Calculated properties

formula; symmetry; system; measured; method; remark; result
AgGaSrZn; R3m, no. 160; -; -; MACE-MPA-0 (machine-learned potential); -; "elastic constant C44 15.73 GPa; VRH Poisson's ratio 0.286; polycrystalline P-wave velocity 3.415 km s⁻¹; aggregate shear-wave velocity VS 1.871 km s⁻¹; θD from elastic constants 213.5 K"
HfLa2MgO6; R-3, no. 148; -; -; r²SCAN; -; enthalpy of formation -3.71 eV/atom
HfMoN; P4/nmm, no. 129; -; -; LDA; -; average volume per atom 12.6 A^3/atom
B1 CNb; -; +2% biaxial strain in the (110) plane; unstrained CNb (Fm-3m): volume = 11.16 Å³/atom (diffraction); SOGGA; -; average volume per atom 11.2 A^3/atom
GdNiO3; R-3c, no. 167; -; -; PBEsol+DMFT; 4f levels left out; calculated VBM–CBM gap 0.00 eV
AgCsTe; P63/mmc, no. 194; -; -; r²SCAN; -; enthalpy of formation -0.79 eV/atom
AgBr6Cs2Lu; Fm-3m, no. 225; -; -; r²SCAN; -; wavenumber of the lowest-lying optical phonon at the Brillouin zone centre (negative if imaginary) 11.69 1/cm
Ag2Pb2S3; C2/m, no. 12; on the lattice of Na2Pb2S3; -; HSE; without LO-TO splitting; highest optical phonon frequency at Γ 236 1/cm
Pt2Ta; Immm, no. 71; -; -; r²SCAN; -; "mean density of states in a window of roughly ±0.2 eV centred on EF 0.498 states/eV per atom; average Fermi velocity 6.328 10⁵ m/s"
Al4Ir6TaV; I4/mmm, no. 139; +1.2% uniaxial strain along [001]; -; GGA-PBEsol; -; "mean density of states in a window of roughly ±0.4 eV centred on EF 0.374 states/eV per atom; strain-induced change in total energy 1.540 meV per atom; σ (uniaxial, tension positive) 3.068 GPa"
Al2In2N3P; Pmm2, no. 25; -; -; PET-OMAD-S (machine-learned potential); without LO-TO splitting; highest optical phonon frequency at Γ 617 1/cm
ordered CuLuS0.5Te1.5; C2, no. 5; -; -; GGA-PBEsol; -; calculated VBM–CBM gap 0.00 eV
Hg3WN4; I-42m; -; -; r²SCAN; -; enthalpy of formation 0.49 eV/atom
Au2BaMgO8V2; P-3, no. 147; on the lattice of BaMgAg2V2O8; -; HSE; -; calculated VBM–CBM gap 2.89 eV
Cd2InLa3; P4/mmm, no. 123; -; -; r2SCAN+rVV10; doubtful: the average over energy may be far from the value at the Fermi level itself, and can even change the other way; mean density of states in a window of roughly ±0.2 eV centred on EF 1.185 states/eV per atom
InSY3; Pm-3m, no. 221; -; -; r²SCAN; -; enthalpy of formation -1.09 eV/atom
CaLu2O6Sn; R3, no. 146; -; -; GGA-PBEsol; -; average electron effective mass 0.41 m_0
Au8Mo; I4/mmm, no. 139; -; -; EAM (force field); -; "elastic constant C44 41.11 GPa; VRH Poisson's ratio 0.420; polycrystalline P-wave velocity 3.297 km s⁻¹; aggregate shear-wave velocity VS 1.227 km s⁻¹; θD from elastic constants 161.0 K"
ordered In0.2Al0.8P; R3m, no. 160; at 4.5 GPa; -; PET-OMAD-S (machine-learned potential); without LO-TO splitting; highest optical phonon frequency at Γ 488 1/cm
MgSiO3 post-perovskite; Cmcm; -1% uniaxial strain along [010]; -; r²SCAN; -; "strain-induced change in total energy 1.196 meV per atom; σ (uniaxial, tension positive) -4.220 GPa"
ScPbIO6; P312; -; -; MS1; -; average volume per atom 14.9 A^3/atom
BaGa3La2; P4/mmm, no. 123; on the lattice of CaLa2Ga3; -; GGA-PBEsol; -; wavenumber of the lowest-lying optical phonon at the Brillouin zone centre (negative if imaginary) 62.07 1/cm
BiCd4P2Rb; R-3m, no. 166; -; -; optB86b-vdW; doubtful: it includes the strain energy of another functional's geometry; enthalpy of formation -0.14 eV/atom
AlO4V; F-43m, no. 216; at 3 GPa; -; GGA-PBEsol; without LO-TO splitting; highest optical phonon frequency at Γ 1079 1/cm